SrH4P2O6 (P-1): theory against experiment

### Volume
| source | value | notes |
|---|---|---|
| r2SCAN+rVV10 | 11.26 Å³/atom | calculated |
| HSE06+D3 | 11.25 Å³/atom | calculated |
| experiment | 11.73 Å³/atom | diffraction |